Formula & Symmetry & Case & Method & Remark & Result & expt. \\
\hline
Sr3PbH2 & Cmcm & - & DFT-PBEsol & - & lowest ω_opt(Γ) (< 0 if imaginary) 30.70 cm⁻¹ & - \\
HfTa2VO8 & C222 & at 6 GPa & DFT-r2SCAN & - & net magnetic moment μ 0.23 μB per atom & - \\
MnGaB & Cmmm & - & optB86b-vdW & - & N(E) within ~0.2 eV of EF 0.466 states/eV per atom & - \\
In5AlP4Sb2 & Cm & +0.5% uniaxial strain along [010] & DFT-r2SCAN & - & a 22.25 angstrom; cell length b 4.306 angstrom; unit-cell edge length c 7.391 angstrom; ρ_calc 4.817 g/cm³; mean nearest-neighbour distance 2.547 angstrom; shortest center-to-vertex distance in the Sb coordination polyhedron 2.634 angstrom & - \\
La2AlInO6 & R-3 & - & GW (G₀W₀@PBE) & - & photon energy at which the absorption coefficient reaches 10 μm⁻¹ 6.318 eV; reflectance (589 nm) 11.53 %; optical constant n at 589 nm 2.029; extinction coefficient k at 589 nm 0.000; optical constant n at 193 nm 3.001; extinction coefficient k at 193 nm 0.305 & - \\
VRh2 & I4/mmm & - & MACE-MPA-0 (machine-learned potential) & - & lowest ω_opt(Γ) (< 0 if imaginary) 94.72 cm⁻¹ & - \\
PdSiSe3 & C2/m & uniaxial [100] strain of -1% & r2SCAN+rVV10 & - & average electron effective mass 0.38 mₑ & - \\
AgCd2InS4 & I-42m & - & LMBJ & - & hole effective mass (harmonic mean over directions) 0.763 mₑ & - \\
Al5P2As2Sb & C2 & - & DFT-r2SCAN & - & enthalpy of formation -0.58 eV atom⁻¹ & - \\
BaBiAsO6 & P312 & - & mBJ & doubtful & hole effective mass (harmonic mean over directions) 7.493 mₑ & - \\
CdAs2 & Pna21 & - & DFT-r2SCAN & - & enthalpy of formation -0.15 eV atom⁻¹ & CdAs2 (I4122): formation enthalpy -23.4 kJ/mol, or -0.08084 eV/atom (emf of a molten-salt cell) \\
Sn3PdNi12 & P4/mmm & - & DFT-PBEsol & - & net magnetic moment μ 0.10 μB per atom & - \\
Ge2Sn7C3 & Cm & - & PET-MAD-S 1.6 (machine-learned potential) & - & Hill shear modulus 14.67 GPa; aggregate Young's modulus Y (VRH) 40.09 GPa; VRH Poisson's ratio 0.366; vL (polycrystal) 3.313 km s⁻¹; polycrystalline transverse sound velocity 1.521 km s⁻¹; Debye temperature (elastic) 181.9 K & - \\
BaCaCdP2 & Cmc21 & - & GLLB-SC & - & hole effective mass (harmonic mean over directions) 0.384 mₑ & - \\
Ti4NbCo5 & P4/mmm & (100) in-plane biaxial strain of -0.8% & DFT-PBEsol & doubtful & N(E) within ~0.2 eV of EF 1.167 states/eV per atom; highest spin moment of any atom 0.397 μB; ΔE vs. the undeformed cell 1.450 meV atom⁻¹; spin polarization around the Fermi energy 12.72 % & - \\
K2PbSnGeSe4 & Cm & - & DFT-PBEsol & - & volume per atom 28.6 Å³ per atom & - \\
Nb6NiGa & Pm-3 & - & DFT-r2SCAN & - & enthalpy of formation -0.14 eV atom⁻¹ & - \\
GeBr4 & C2/c & 8 GPa & HSE06+D3 & - & volume per atom 24.7 Å³ per atom & GeBr4 (P21/c) at ambient pressure: volume 34.68 Å³/atom (93 K, diffraction) \\
Ag2PbSiO4 & I-4 & at 4 GPa & PBE0 & - & computed lowest direct band-gap energy E_dir 3.402 eV & - \\
LuCrO4 & C2/c & - & DFT-r2SCAN & - & enthalpy of formation -2.76 eV atom⁻¹ & - \\
Mg2ZnP2 & Ibam & - & DFT-r2SCAN & - & enthalpy of formation -0.55 eV atom⁻¹ & - \\
IrCu7 & P4/mmm & - & PET-OMat-S (machine-learned potential) & without LO-TO splitting & highest optical phonon frequency at Γ 240 cm⁻¹ & - \\
InGaAl5Sb7 & R3m & - & DFT-PBEsol & doubtful: the gap is so narrow that the bands may be inverted & average electron effective mass 0.06 mₑ & - \\
BeCu2GeTe4 & I-4 & - & DFT-HSE06 & - & enthalpy of formation -0.28 eV atom⁻¹ & - \\
Ge2TeSe & P4/mmm & - & DFT (LDA) & without LO-TO splitting & highest optical phonon frequency at Γ 107 cm⁻¹ & - \\
ZrHg2Sb & I-4m2 & - & MS-PBEl & - & computed energy band gap 0.00 eV & - \\
Fe4PtPd & F-43m & - & BEEF-vdW & doubtful: it includes the strain energy of another functional's geometry & enthalpy of formation -0.03 eV atom⁻¹ & - \\
Ni3AgSn2Sb & Cm & - & MACE-MPA-0 (machine-learned potential) & without LO-TO splitting & highest optical phonon frequency at Γ 220 cm⁻¹ & - \\
Fe3B & I-42m & (001) in-plane biaxial strain of +1.5% & DFT-r2SCAN & - & N(E) within ~0.4 eV of EF 0.558 states/eV per atom; spin polarization around the Fermi energy -31.28 %; highest spin moment of any atom 2.481 μB & - \\
Sc2Au2Cd3 & R-3m & (0001) in-plane biaxial strain of -3.6% & DFT-PBEsol & - & N(E) within ~0.2 eV of EF 0.472 states/eV per atom; ΔE vs. the undeformed cell 34.42 meV atom⁻¹; average in-plane stress (tensile positive) -7.520 GPa & - \\
C18H14O2Se2 & P-1 & - & r2SCAN+D4 & doubtful & average electron effective mass 1.19 mₑ & - \\
ThZrTiO6 & Cm & +0.8% uniaxial strain along [100] & r2SCAN+rVV10 & doubtful & hole effective mass (harmonic mean over directions) 1.544 mₑ & - \\